DFT results

Eu2GaInO5 (Ima2, No. 46) by PBE+U -> net magnetization 1.56 μB/atom
SnTiN2 (R-3m) by LDA -> DOS near EF (about ±0.2 eV) 0.165 states/eV per atom, Fermi velocity averaged over the Fermi surface 2.726 10⁵ m/s
AlAs6Ga3In2 (P31m, No. 157), +1.5% shear strain between [11-20] and [0001] by HSE06 (remark: doubtful: the step to a band edge, which was taken from another method's bands, may not hold here) -> theoretical minimum vertical band gap 0.909 eV
CuAu-ordered AsGa2Sb (P-4m2, No. 115), +2.25% biaxial strain in the (100) plane by B3LYP (remark: doubtful: it includes the strain energy of another functional's geometry) -> E_strain -3.717 meV/atom
S4SiSn (C2, No. 5) by LDA -> CBM effective mass 0.58 m0
2H-S2Sn (P-3m1, No. 164), -2.4% biaxial strain in the (0001) plane by PBE+D3(BJ) -> V/N 21.9 Å³ per atom
Cd4SnSeTe4 (R3m) by PET-OMAD-S (machine-learned potential) -> elastic stiffness constant C44 28.61 GPa
NiSi8Ti7 (Cm, No. 8) by PBEsol -> lattice constant a 9.883 Å, unit-cell parameter b 7.232 Å, unit-cell edge length c 8.068 Å, density ρ 4.496 g cm⁻³, mean NN distance 2.447 Å, lattice parameter β (conventional cell) 127.6 deg
GeInScTe4, sheet by LDA -> DOS near EF (about ±0.2 eV) 0.420 states/eV per atom
HgCdSTe (R3m), +0.75% biaxial strain in the (10-10) plane by PET-OMAD-S (machine-learned potential) -> V/N 29.7 Å³ per atom
3C-CSi, +1.2% uniaxial strain along [110] by GW (G0W0@PBE) -> theoretical bandgap energy 2.09 eV [lab value: unstrained CSi (3C, F-43m): band gap = 2.2 eV (298 K)]
SSeZn2 (P3m1, No. 156), +3% biaxial strain in the (0001) plane, other dimensions held by LDA -> theoretical minimum vertical band gap 1.183 eV
TbFe10Si2 (Immm) by PBE -> lattice constant a 4.730 Å, unit-cell parameter b 8.305 Å, unit-cell edge length c 8.355 Å
CoSc6Te2 (P-62m, No. 189) by PBEsol -> density ρ 5.172 g cm⁻³, mean NN distance 2.806 Å, lattice constant a 7.652 Å, unit-cell edge length c 3.697 Å, average distance from the Co site to its 6 nearest neighbors 2.580 Å [lab value: a = 7.718 Å (polycrystal, 295 K, powder X-ray diffraction)]
SrCaS2 (P4/mmm) by PET-OMat-S (machine-learned potential) -> V/N 25.7 Å³ per atom
YAl3O6 (C2/m) by r2SCAN -> shortest Y nearest-neighbour distance 2.222 Å, longest Y bond length in the first coordination shell 2.355 Å
calcite-type BO3V, +0.5% biaxial strain in the (0001) plane by MACE-MPA-0 (machine-learned potential) -> E_strain 0.610 meV/atom, half-trace of the in-plane stress tensor (compression negative) 2.082 GPa
AlMoW (I4mm, No. 107) by PET-OMat-S (machine-learned potential) -> minimum optical phonon frequency ω_min at the Γ point (imaginary modes negative) 161.6 cm⁻¹
HgTe2Zn (R3m, No. 160) by LDA -> minimum optical phonon frequency ω_min at the Γ point (imaginary modes negative) 27.56 cm⁻¹
O5RbV2 (Pmmn, No. 59) by HSE06 -> maximum site-projected spin moment 0.640 μB
SnGe3O8 (Cmmm), -1.5% uniaxial strain along [001] by PBE (remark: doubtful) -> static dielectric constant 16.7
CoFe2MnNi8 (P4/mmm, No. 123), -1.5% uniaxial strain along [001] by PET-OMat-S (machine-learned potential) -> V/N 11.1 Å³ per atom
NiSi2Zr (Pmc21, No. 26), +1% biaxial strain in the (100) plane by PBEsol -> V/N 14.9 Å³ per atom
YLu2ScO6 (R3), +1% biaxial strain in the (11-20) plane by HSE06 -> theoretical minimum vertical band gap 5.894 eV
SnSiO4 (Pc), -1% biaxial strain in the (001) plane by r2SCAN -> lattice constant a 5.460 Å, unit-cell parameter b 7.933 Å, unit-cell edge length c 4.271 Å, density ρ 3.785 g cm⁻³, mean NN distance 1.730 Å, shortest Sn nearest-neighbour distance 1.918 Å
KLaO6Sn2 (Amm2, No. 38), -2% biaxial strain in the (010) plane by PBE -> longest K bond length in the first coordination shell 3.071 Å, (010) out-of-plane strain 1.447 %
MnPS3 (C2/m, No. 12), -1.5% uniaxial strain along [010] by rev-vdW-DF2 -> V/N 19.8 Å³ per atom
GeSi4Sn5 (Imm2, No. 44), -1% biaxial strain in the (001) plane by LDA -> longest Sn bond length in the first coordination shell 2.775 Å, (001) out-of-plane strain 0.889 %
C8GeSi7 (P3m1, No. 156) by GFN1-xTB (tight binding) -> V/N 11.4 Å³ per atom
Mo2S3Te (P3m1, No. 156), -4.5% biaxial strain in the (0001) plane by PBE+D3(BJ) (remark: doubtful: the gap is so narrow that the bands may be inverted) -> harmonic mean of the directional hole effective masses 0.696 m0
B2 HgMn by r2SCAN -> DOS near EF (about ±0.4 eV) 0.440 states/eV per atom, maximum site-projected spin moment 4.051 μB [lab value: ordered moment = 3.7 μB (powder, for Mn, neutron diffraction)]
GaN8Sc7 (R-3m, No. 166) by PET-OMat-S (machine-learned potential) -> V/N 11.3 Å³ per atom